Task: estimate the PBE+D3(BJ) result for an isolated sheet of 1T-SnSe₂ (P-3m1) (1-layer slab).
Answer: formation energy per atom -0.28 eV/atom

Q: What does PBEsol give for TaMoCN (P-6m2)?
A: The electronic DOS in a window of about ±0.4 eV centered on the Fermi energy is 0.492 states/eV per atom.

Task: estimate the PBE result for HfSnSe₄ (001) (I4₁/a) (t_film = 10.3 Å).
Answer: surface energy per unit area 0.33 J m-2

Q: What does PET-OMat-S (machine-learned potential) give for Si₃Ge (P-4m2)?
A: The elastic-constant Debye temperature T_D is 513.6 K.

Q: What does PBE give for GeSiN₂O (P2₁)?
A: The cell length a is 5.411 Å, the unit cell dimension b is 5.029 Å, the c is 5.429 Å, the theoretical density is 3.641 g/cm^3, the ⟨d_NN⟩ is 1.707 Å and the angle β between the conventional lattice vectors a and c is 116.7 deg.

Task: estimate the LDA result for a sheet of Sn3S2Se4 (Cm) (1 layer) (remark: doubtful).
Answer: ionisation energy 6.19 eV

Task: estimate the PBE result for baddeleyite-type TiO₂ (010) (P2₁/c) (t_film = 7.3 Å).
Answer: electron affinity χ 3.80 eV
In the lab, TiO2 (rutile, P42/mnm) shows an electron affinity of 4 eV.

Q: What does LDA give for a neutral niobium vacancy (site 1 of 3) in HfTa₂Nb₃N₆ (Pm) (24-atom host supercell, chemical potentials taken from the elemental phases) (remark: doubtful: it includes the strain energy of another functional's geometry)?
A: The energy of formation is 2.39 eV.

Task: estimate the PBEsol result for HfZr₂TiN₂ (010) (Amm2) (t_film = 3.8 Å).
Answer: surface energy per unit area 2.37 J m-2

Task: estimate the PBE result for Rb substituting for K in K2NaCl3 (P-3m1) (1 in 8) (remark: doubtful: it includes the strain energy of another functional's geometry).
Answer: substitution energy 0.10 eV

Q: What does r2SCAN give for antimony incorporated on the silicon sublattice in Ti₂SiGe (C2/m) (1/7 substitution)?
A: The cell length a is 5.853 Å, the unit cell dimension b is 7.522 Å, the c is 2.930 Å, the avg. dopant–NN distance (12 neighbors) is 2.949 Å and the lattice volume change on a per-atom basis is 3.217 %.

Q: What does PBE+D3(BJ) give for Sb substituting for W in WVS4 (P-6m2) (1 in 4)?
A: The substitution energy is 5.43 eV.

Q: What does PBE give for the (100) surface of TaNbSb2 (Imm2) (9.2 Å film)?
A: The work function is 4.48 eV.

Task: estimate the PBE+rVV10L result for a sheet of Ti3SnS8 (P-3m1) (2 layers) (remark: doubtful).
Answer: electronic DOS in a window of about ±0.2 eV centered on the Fermi energy 0.075 states/eV per atom

Q: What does PBE0@PBE give for an isolated sheet of HfSSe (R3m) (thickness of 4 layers)?
A: The computed smallest valence-to-conduction band gap at the same k-point is 2.252 eV.

Q: What does r2SCAN give for Sb substituting for Pb (next to 13 Li and 1 Pb) in Li7Pb2 (Cmmm) (1 in 8)?
A: The cell length a is 11.83 Å, the unit cell dimension b is 12.01 Å, the c is 4.666 Å, the avg. dopant–NN distance (14 neighbors) is 3.098 Å and the lattice volume change on a per-atom basis is -0.484 %.

Task: estimate the PBEsol result for Cu₃TaTe₂Se₂ (Cmm2).
Answer: theoretical density 6.898 g/cm^3, ⟨d_NN⟩ 2.470 Å, cell length a 8.022 Å, unit cell dimension b 8.240 Å, c 5.716 Å and mean interatomic distance between tellurium and its 4 nearest neighbouring atoms 2.595 Å

Task: estimate the r2SCAN result for Si₅CGe₄ (11-20) (R3m) (t_film = 5.6 Å) (remark: doubtful: it includes the strain energy of another functional's geometry).
Answer: surface energy per unit area 0.97 J m-2

Task: estimate the PBE result for the (110) surface of AgSe (F-43m) (12.4 Å film).
Answer: work function 5.82 eV

Q: What does PET-MAD-S 1.6+D3(BJ) (machine-learned potential) give for neutral antisite antimony on the bismuth sublattice in BiSb (R3m) (Bi-rich limit, 32-atom supercell)?
A: The energy of formation is 0.10 eV.

Task: estimate the LDA result for Ga₂Al₃Sb₄As (Cm).
Answer: computed energy gap between occupied and unoccupied states 0.000 eV

Q: What does LDA give for 3R-AgAlO₂ (11-20) (t_film = 4.3 Å)?
A: The computed E_g is 1.45 eV.
In experiments on bulk AgAlO2 (R-3m), the optical gap is 3.6 eV (powder, diffuse reflectance).

Task: estimate the LDA result for a neutral interstitial hydrogen atom in Hf₂Si (I4/mcm) (Si-rich limit, 24-atom supercell).
Answer: energy of formation -1.12 eV

Q: What does PBEsol give for Sc₅AlN₆ (C2/m)?
A: The average volume per atom is 10.7 Å3/atom.